First-principles data

SnSr4Te5 [I4/mmm]; r2SCAN+rVV10; formation energy from the elements -1.67 eV/atom
F6MnSnZn [P-31c]; r2SCAN+U; formation energy from the elements -2.60 eV/atom
Ge2MnO6 [P4_2/mnm]; r2SCAN+U; formation energy from the elements -1.89 eV/atom
ordered Ba1.5Sr0.5MgSi2O7 [Cm]; DFT (r2SCAN); formation energy from the elements -3.23 eV/atom
BaCuLaSeTe2 [Cmcm]; r2SCAN+rVV10; formation energy from the elements -1.64 eV/atom
Mg2N3V [Cmc2_1]; DFT (r2SCAN); formation energy from the elements -1.16 eV/atom
AsCs2NaO4 [P2_1/m]; DFT (r2SCAN); formation energy from the elements -1.88 eV/atom
AgGaS5Zn3 [P1]; DFT (r2SCAN); formation energy from the elements -0.83 eV/atom
La2MgO4 [Cmce]; DFT (r2SCAN); formation energy from the elements -3.44 eV/atom
In2MgN2 [R-3m]; DFT (r2SCAN); formation energy from the elements -0.35 eV/atom
ordered Na0.5Li0.5BNH5 [P-1]; DFT (r2SCAN); formation energy from the elements -0.43 eV/atom
Ca3Hf2ZrN6 [C2/m]; DFT (r2SCAN); formation energy from the elements -1.80 eV/atom
Al4La [I4/mmm]; DFT (r2SCAN); formation energy from the elements -0.38 eV/atom; vs measured: Al4La (β'): formation enthalpy -176 kJ/mol
AsInS4 [I-4]; r2SCAN+rVV10; formation energy from the elements -0.31 eV/atom
YI3 [R-3]; r2SCAN+rVV10; formation energy from the elements -1.62 eV/atom; vs measured: formation enthalpy -143.2 kcal/mol (298 K)
ordered Hg0.75Cd0.25S [Pmn2_1]; r2SCAN+rVV10; formation energy from the elements -0.34 eV/atom
LaBCO (Ba2LaCu3O7) [Pmmm]; DFT (r2SCAN); formation energy from the elements -2.03 eV/atom
yttrium(III) bromide (YBr3) [R-3]; r2SCAN+rVV10; formation energy from the elements -2.13 eV/atom; vs measured: formation enthalpy -2.191 eV/atom (298 K, solution calorimetry in 4 N HX)
Mg5CdO6 [C2/m]; DFT (r2SCAN); formation energy from the elements -2.63 eV/atom
CrMoSe4 [P-6m2]; r2SCAN+rVV10; formation energy from the elements -0.65 eV/atom
BaCo4InO7 [P1]; r2SCAN+U; formation energy from the elements -1.65 eV/atom
BiCaLaO6Sr [Pc]; DFT (r2SCAN); formation energy from the elements -2.65 eV/atom
Ca4InO5 [I4/m]; DFT (r2SCAN); formation energy from the elements -2.77 eV/atom
ordered AgGaTe0.5Se1.5 [C2]; r2SCAN+rVV10; formation energy from the elements -0.45 eV/atom